First-principles data

Ti₄VPd₃ in P4/mmm / PET-MAD-S 1.6 (machine-learned potential) (remark: without LO-TO splitting) / highest zone-center phonon: 315 cm-1
Rb₂NaInBr₄ in P2/m / TPSSh / calculated band gap: 3.69 eV
CuAu2NiIn in P3m1 / BEEF-vdW / volume: 18.6 Å³/atom
SrGa₂S₄ (strontium gallium sulfide) in I422 / HSE06+BSE / refractive index at 589 nm with excitons: 2.469
rhombohedral potassium metaniobate in R3m, (112̄0) in-plane biaxial strain of +2% / r²SCAN+D3(BJ) (remark: without LO-TO splitting) / highest zone-center phonon: 610 cm-1 [lab value: unstrained KNbO3 (R3m): highest zone-centre phonon 600 cm⁻¹ (A1(TO) frequency)]
Ca₂IrB in R3m / r2SCAN / resistivity from phonons at 300 K (in the basal plane): 13.03 μΩ cm / resistivity from phonons at 300 K (along c): 43.89 μΩ cm / electron-phonon coupling constant λ: 0.322 / electrons' mean free path at 300 K: 11.54 nm
Ga₂O₃ (gallium sesquioxide) in Ia3̄, external pressure of 6 GPa / PBEsol / calculated band gap: 2.71 eV [lab value: Ga2O3 (β) at ambient pressure: band gap 4.6 eV (bulk sample, REELS)]
AlSb in P42/mnm / GW (G₀W₀@LDA) / calculated smallest direct gap: 1.392 eV [lab value: AlSb (cubic): smallest direct gap 2.3 eV (4.2 K, at the Γ point)]
MgHgZn₂Te₄ in P3m1 / AM05 / formation energy: -0.43 eV/atom
LaCo₂B₂ in I4/mmm, external pressure of 3 GPa / PBEsol+DMFT / largest lasting moment of a d shell in the paramagnet: 0.030 μB / largest instantaneous moment of a d shell: 1.413 μB / mass enhancement of the quasiparticles: 1.148
Au₂CdSiTe₄ in I4̄2m / HSE06 / formation energy: -0.20 eV/atom
ZrTa2PdZn2 in I4mm / PET-MAD-S 1.6 (machine-learned potential) / volume: 16.7 Å³/atom
Pt₈B₃C in P422, constrained to the Fe₈B₃C lattice / PBEsol+SOC / calculated band gap: 0.00 eV
Au₃Al in P4/mmm / vdW-DF-cx (remark: doubtful) / mean Fermi velocity: 10.57 10⁵ m/s
CoNi3Mn2 in P2/m, on the lattice of CoNi3Al2 / PBEsol (remark: without LO-TO splitting) / highest zone-center phonon: 292 cm-1
LaCuAl₆ in P4/mmm / HSE06 / density of states within about 0.2 eV of the Fermi level: 0.173 states/eV per atom
Li2Ta3Nb3O16 in C2 / MACE-MPA-0 (machine-learned potential) / highest zone-centre vibration of the computed cell: 864.4 cm⁻¹ / energy of mixing from LiTa3O8 and LiNb3O8 in the C2/c structure: 0.379 meV/atom
BaHfN₂ in I4̄2d / PBEsol / electron effective mass: 0.35 m_e
Br (elemental bromine) in P2₁/c / rVV10 (remark: without LO-TO splitting) / highest zone-center phonon: 223 cm-1 [lab value: Br (Cmce): highest zone-centre phonon 302 cm⁻¹ (Raman spectroscopy)]
Y₄AgCd in P4/mmm / HSE12s+SOC / density of states within about 0.2 eV of the Fermi level: 1.312 states/eV per atom
HgTe in F-43m, +2% uniaxial strain along [111] / PBEsol / volume: 34.9 Å³/atom [lab value: unstrained HgTe (F-43m): volume 33.50 Å³/atom (diffraction)]
Cd₃Hg₂Te₅ in R3m / HSE06 / calculated smallest direct gap: 0.685 eV / hole mass (harmonic mean over directions): 0.128 m_e
ZnGa₃ in I4/mmm / HSE06 / density of states within about 0.2 eV of the Fermi level: 0.326 states/eV per atom / mean Fermi velocity: 16.22 10⁵ m/s
MgZnO2 in I41/amd, at 5 GPa / vdW-DF3-opt1 / volume: 9.3 Å³/atom